| Formula | Symmetry | Case | expt. | Functional | Remark | Result |
|---|---|---|---|---|---|---|
| niobium tungsten chromium nitride (NbW3CrN5) | P3m1 | (0001) plane strained biaxially by -0.5% | - | PBE | - | lattice parameter a 2.858 Å; lattice parameter c 14.18 Å; crystallographic density Dx 12.69 g/cm3; nearest-neighbor distance averaged over all atoms 2.156 Å; shortest bond length from W to its first coordination sphere 2.150 Å; longest W–X distance (X = first-shell neighbor) 2.223 Å |
| C2SiW | P3m1 | (0001) plane strained biaxially by +0.75% | - | MACE-MPA-0 (machine-learned potential) | - | V/N 11.6 Å³ per atom |
| MoRu2Co | P-6m2 | - | - | MACE-MPA-0 (machine-learned potential) | - | elastic modulus C44 93.14 GPa; Poisson's ratio from the Hill-averaged bulk and shear moduli 0.335; vL (polycrystal) 6.261 km s⁻¹; shear sound speed (polycrystalline) 3.119 km s⁻¹; θD^el 436.8 K |
| HfTi3O8 | I-42m | - | - | HSE06 | - | theoretical E_gap 4.01 eV |
| β-Bi2Pd | - | (001) plane strained biaxially by +1.2% | - | PBE+D3(BJ) | without LO-TO splitting | highest optical phonon frequency at Γ 105 cm-1 |
| GaF3 | R-3c | - | - | AM05 | doubtful | harmonic average of the effective mass of holes over crystal directions 4.630 m0 |
| hafnium tin telluride (HfSnTe4) | - | 2D form | - | PBE | - | work function 5.23 eV |
| B2 CuTi | - | starting from the CsCl-type structure | CuTi (P4/mmm): volume 14.08 Å³/atom (diffraction) | EAM (force field) | - | V/N 14.7 Å³ per atom |
| AlAsPSc | Pmn2_1 | - | - | PET-OMat-S (machine-learned potential) | - | bulk modulus 63 GPa |
| AlB7N8 | Cm | at 1 GPa | - | vdW-DF-C09 | doubtful | harmonic average of the effective mass of holes over crystal directions 1.069 m0 |
| Ti3AlC | Pm-3m | - | a = 4.16 Å (perovskite) | PBEsol | - | lattice parameter a 4.141 Å; crystallographic density Dx 4.269 g/cm3; nearest-neighbor distance averaged over all atoms 2.242 Å; shortest bond length from C to its first coordination sphere 2.071 Å; longest C–X distance (X = first-shell neighbor) 2.071 Å |
| LaLuAl2O6 | R32 | - | - | PBEsol | - | lowest optical phonon frequency at Γ (imaginary shown as negative) -124.4 cm-1; direction-averaged optical dielectric constant 4.369; long-wavelength refractive index n∞ averaged over polarisation directions 2.090; extraordinary minus ordinary refractive index -0.043 |
| intermetallic Ni3Al4 | C2/m | uniaxially strained by +2% along [010], zero transverse strain | - | PBEsol | - | density of states N(E) averaged over approximately EF ± 0.2 eV 0.505 states/eV per atom; strain energy per atom 2.748 meV atom⁻¹; stress along the uniaxial loading direction (positive for tension) 3.218 GPa |
| chromium niobium sulfide (CrNbS4) | - | 2D form | - | PBEsol | - | total magnetic moment per atom 0.16 μB per atom |
| niobium tantalum sulfide (NbTaS4) | R3m | pressure: 1.5 GPa | - | PBE+D3(BJ) | - | lattice parameter a 3.284 Å; lattice parameter c 34.85 Å; crystallographic density Dx 6.152 g/cm3; nearest-neighbor distance averaged over all atoms 2.459 Å |
| vanadium tantalum carbide (VTa2C3) | P-3m1 | with the lattice vectors of HfTa2C3 | - | r2SCAN | - | density of states N(E) averaged over approximately EF ± 0.4 eV 0.446 states/eV per atom |
| rock-salt GeC | Fm-3m | - | - | r2SCAN | - | crystallographic density Dx 6.851 g/cm3; nearest-neighbor distance averaged over all atoms 2.173 Å; lattice parameter a 4.345 Å; min. NN distance for Ge 2.173 Å |
| Al6As3PSb2 | P3m1 | (10-10) plane strained biaxially by +0.8% | - | PBE | - | V/N 25.4 Å³ per atom |
| PbSnSSe | Amm2 | -3% uniaxial strain along [100], other dimensions held | - | HSE06@PBE | - | theoretical min. direct gap 1.015 eV |
| yttrium aluminum selenide (YAlSe3) | R-3c | - | - | PET-MAD-S 1.6 (machine-learned potential) | - | V/N 22.9 Å³ per atom |
| intermetallic W2Mo3 | C2/m | -1% strain applied along the [001] axis | - | r2SCAN | - | theoretical E_gap 0.00 eV |
| barium lead zirconium oxide (BaPbZr2O6) | I4mm | - | - | MACE-MPA-0 (machine-learned potential) | - | V/N 15.3 Å³ per atom |
| O6SbSn2V | Amm2 | - | - | rev-vdW-DF2 | - | theoretical min. direct gap 1.223 eV |
| bcc Cr | - | - | shear modulus 115 GPa (293 K, isotropic aggregate), Young's modulus 268 GPa, C11 350 GPa (single crystal, 293 K), C12 67.8 GPa (bcc, single crystal, 298 K, adiabatic) | PBE | - | density of states N(E) averaged over approximately EF ± 0.2 eV 0.700 states/eV per atom; average Fermi velocity 5.234 10⁵ m/s; VRH shear modulus G 127.8 GPa; Hill-averaged Young's modulus 329.2 GPa; elastic modulus C11 496.6 GPa; elastic modulus C12 141.0 GPa |